tetragonal WTiO$_{4}$ (No. 113) by r2SCAN meta-GGA => computed bandgap 0.51 eV
rhombohedral ordered AlAs$_{0.5}$Sb$_{0.5}$ (No. 160), neutral lithium interstitial defect (Li$_{\mathrm{i}}$), 28-atom cell, from the pure elements by PBE+D3(BJ) (remark: doubtful: it includes the strain energy of another functional's geometry) => ΔE$_{f}$ 0.09 eV
MoPt2-type VPt2 (Immm), (010) surface, 5.7 Å film by DFT (PBEsol) => density of electronic states g(E) within roughly 0.2 eV on either side of the Fermi level 1.487 states/eV per atom
trigonal ordered NbS$_{1.5}$Se$_{0.5}$ (No. 156), neutral selenium vacancy defect (v$_{\mathrm{Se}}$) (site 2 of 2), 36-atom cell, from the pure elements by PBE+D3(BJ) => ΔE$_{f}$ 2.29 eV
tetragonal B$_{2}$NAs (No. 115), tellurium substitutional on arsenic (Te$_{\mathrm{As}}$), 1 in 8 by r2SCAN meta-GGA (remark: doubtful: it includes the strain energy of another functional's geometry) => substitution energy 4.08 eV
orthorhombic ordered Tl$_{3}$Ta$_{0.5}$Nb$_{0.5}$S$_{2}$Se$_{2}$ (No. 35) by WC => hole effective mass (harmonic mean over directions) 0.616 m_0
monoclinic ordered ZrSe$_{1.5}$S$_{0.5}$ (No. 8), free-standing 2D crystal, 2 layers by PBE+D3(BJ) => ionisation energy 5.63 eV
rhombohedral Na$_{2}$H$_{6}$SnO$_{6}$ (No. 148), free-standing 2D crystal, 1 layer by r2SCAN+D3(BJ) => electron affinity (EA) 1.67 eV
CeZrO2S2 (R3m), sheet, 1 layer by DFT (PBE) (remark: doubtful) => hole effective mass (harmonic mean over directions) 0.692 m_0
monoclinic GaIn$_{2}$Sc$_{3}$N$_{6}$ (No. 12) by PET-OMAD-S (machine-learned potential) => Hill-averaged shear modulus G$_{H}$ 103.3 GPa, Hill-averaged Young's modulus 263.3 GPa, highest Gamma-point phonon wavenumber of the calculated cell 615.4 cm^-1, excess enthalpy over a mechanical mixture of R$\bar{3}$m ScInN$_{2}$ and R$\bar{3}$m ScGaN$_{2}$ 19.52 meV/atom, Poisson's ratio (Voigt–Reuss–Hill average) 0.275, longitudinal wave speed c$_{L}$ in a polycrystal 7.252 km/s
SnSi4Ge5 (I-4m2), neutral Si interstitial, 30-atom cell, from the pure elements by PET-OMAD-S (machine-learned potential) => ΔE$_{f}$ 3.03 eV
rutile VO2 (P42/mnm), (001) surface, 5.6 Å film by DFT-LDA => surface energy 1.67 J/m2
B2 CuSc by DFT-LDA => cell volume per atom 16.0 A^3/atom [experiment: volume = 17.26 Å³/atom (diffraction)]
HfSSe (P-6m2), neutral S interstitial, 24-atom cell by SCAN => density of electronic states g(E) within roughly 0.4 eV on either side of the Fermi level 0.085 states/eV per atom
rhombohedral ordered PbSe$_{0.8}$Te$_{0.2}$ (No. 166), (11$\bar{2}$0) facet, 4.4 Å film by DFT (PBEsol) => ionisation energy 4.80 eV
monoclinic NiCo$_{2}$RuSi$_{8}$ (No. 10) by DFT (PBEsol) => density of electronic states g(E) within roughly 0.4 eV on either side of the Fermi level 0.359 states/eV per atom